Computed values

[HSEsol] orthorhombic Fe7C3 (Pnma, #62): lattice constant a = 4.249 Å, lattice constant b = 7.071 Å, lattice constant c = 12.306 Å; vs measured: a = 4.537, b = 6.892, c = 11.913 Å (diffraction, on the paper's own axes)
[PBE] Cu3Au-type CrPt3: lattice constant a = 3.915 Å; vs measured: a = 3.873 Å (diffraction)
[RPBE] antifluorite sodium telluride: formation energy = -0.95 eV per atom; vs measured: formation enthalpy -84 kcal/mol, or -1.21 eV/atom (298 K)
[HSE06+D3] europium diselenide (EuSe2) (I4/mcm, #140): calculated band gap = 0.63 eV
[HSE06] inverse spinel cobalt ferrite (Imma, #74): spin moment of Co = 2.58 μB, spin moment of Fe = 4.00 μB
[RPBE] Nd4InSbS9 (P4_32_12, #96): lattice constant a = 10.412 Å, lattice constant c = 28.375 Å; vs measured: a = 10.072, c = 27.829 Å (293 K, diffraction)
[HSE06] rubidium carbonate (Rb2CO3) (P2_1/c, #14): calculated band gap = 4.96 eV
[r2SCAN+rVV10] pyrochlore yttrium dititanate: volume = 11.6 Å³ per atom; vs measured: volume 11.70 Å³/atom (293 K, diffraction)
[optB86b-vdW] galena (lead(II) sulfide) (Fm-3m, #225) (remark: without LO-TO splitting): highest zone-center phonon = 70 cm⁻¹; vs measured: highest zone-centre phonon 65.04 cm⁻¹ (300 K, zone-centre TO phonon)
[B3LYP] åkermanite (dicalcium magnesium disilicate): calculated band gap = 6.57 eV; vs measured: optical gap 7.0 eV (roughly, between 10 K and room temperature, from the excitation spectra of Eu²⁺)
[vdW-DF2] tetragonal pentatantalum trisilicide: formation energy = -0.35 eV per atom; vs measured: formation enthalpy -76 kcal/mol (298 K)
[r2SCAN0] NaCl-type neodymium mononitride: volume = 17.0 Å³ per atom; vs measured: volume 16.87 Å³/atom (diffraction)
[rVV10] gadolinium gallium garnet (Gd3Ga5O12) (Ia-3d, #230): isotropic shear modulus = 76.0 GPa, isotropic Young's modulus = 196 GPa, isotropic Poisson's ratio = 0.288, elastic constant C11 = 251 GPa, elastic constant C12 = 106 GPa, elastic constant C13 = 106 GPa; vs measured: shear modulus 88.3 GPa (garnet, 298 K, Hill average of single-crystal stiffnesses), Young's modulus 225 GPa (garnet, single crystal, average from measured elastic constants, Brillouin scattering), Poisson's ratio 0.28 (garnet, single crystal, average from measured elastic constants, Brillouin scattering), C11 285.9 GPa (garnet, single crystal, 293 K), C12 114 GPa (garnet, single crystal, 298 K)
[LDA] calcite calcium carbonate: formation energy = -2.58 eV per atom; vs measured: formation enthalpy -1207 kJ/mol (trigonal)
[PBEsol] iron(II) chromite (FeCr2O4) (Fd-3m, #227): isotropic shear modulus = 59.6 GPa, isotropic Young's modulus = 162 GPa, isotropic Poisson's ratio = 0.362, elastic constant C11 = 261 GPa, elastic constant C12 = 163 GPa, elastic constant C13 = 163 GPa; vs measured: shear modulus 104.9 GPa (chromite, spinel, single crystal, 298 K), C11 322.5 GPa (chromite, single crystal, 298 K), C12 143.7 GPa (chromite, single crystal, 298 K)
[PBE+D3] β-lithium aluminide (Fd-3m, #227): formation energy = -0.20 eV per atom; vs measured: formation enthalpy -48.6 kJ/mol (experimental value quoted from Barin's thermochemical tables)
[PBE+U] layered LiVO2 (remark: in its own antiferromagnetic order): magnetic moment = 0.00 μB per atom
[PET-OMAD, harmonic, on a structure that the potential relaxed and DFT didn't] rocksalt sodium bromide (Fm-3m, #225): TO phonon at Γ = 136 cm⁻¹; vs measured: zone-centre TO phonon 135 cm⁻¹ (far-infrared spectroscopy)
[PBE] Cs2ZnGe3S8 (P2_1/c, #14): formation energy = -0.74 eV per atom
[BEEF-vdW] Laves phase RbBi2: volume = 39.3 Å³ per atom
[revPBE+D3] C15 NbCr2 (Fd-3m, #227): elastic constant C33 = 329 GPa, elastic constant C44 = 75.5 GPa, elastic constant C66 = 75.5 GPa
[HSE06] ErFeO3 (Pnma), on the r2SCAN+U structure (remark: on the structure from r²SCAN+U, of the electrons alone, at long wavelengths): refractive index = 2.22, birefringence = 0.0576
[HSE06+D3] PbHfO3 (Pbam): calculated band gap = 3.75 eV; vs measured: band gap 3.4 eV (perovskite, optical measurement)
[HSE06] cesium hexaiodotellurate (Cs2TeI6) (Fm-3m, #225), structure relaxed with r2SCAN+rVV10: calculated band gap = 1.76 eV; vs measured: optical gap 1.59 eV (UV-vis reflectance)
[HSE06+D3] C15 GdFe2 (Fd-3m, #227): lattice constant a = 7.365 Å; vs measured: a = 7.389 Å (MgCu2 type, X-ray diffraction)
[PBEsol] wurtzite BeO (P63mc): bulk modulus = 218 GPa; vs measured: bulk modulus 249 GPa (wurtzite (B4), 300 K, ultrasonic)
[LDA] LuNi (Pnma, #62): volume = 17.2 Å³ per atom
[PBEsol] molybdenum pentafluoride (MoF5) (C2/m, #12) (remark: it relaxed far from the starting structure): magnetic moment = 0.00 μB per atom
[r²SCAN] beta-gallium(III) oxide: elastic constant C66 = 97.6 GPa
[r2SCAN0] K2CuGa3Se6 (C2/c): calculated band gap = 3.32 eV
[SCAN] AlB2-type yttrium diboride (P6/mmm, #191): lattice constant a = 3.289 Å, lattice constant c = 3.855 Å; vs measured: a = 3.304, c = 3.846 Å (diffraction)
[vdW-DF3-opt2] Ag5SbS4 (Cmc21): lattice constant a = 7.808 Å, lattice constant b = 12.304 Å, lattice constant c = 8.573 Å; vs measured: a = 7.84, b = 12.47, c = 8.54 Å (diffraction, on the paper's own axes)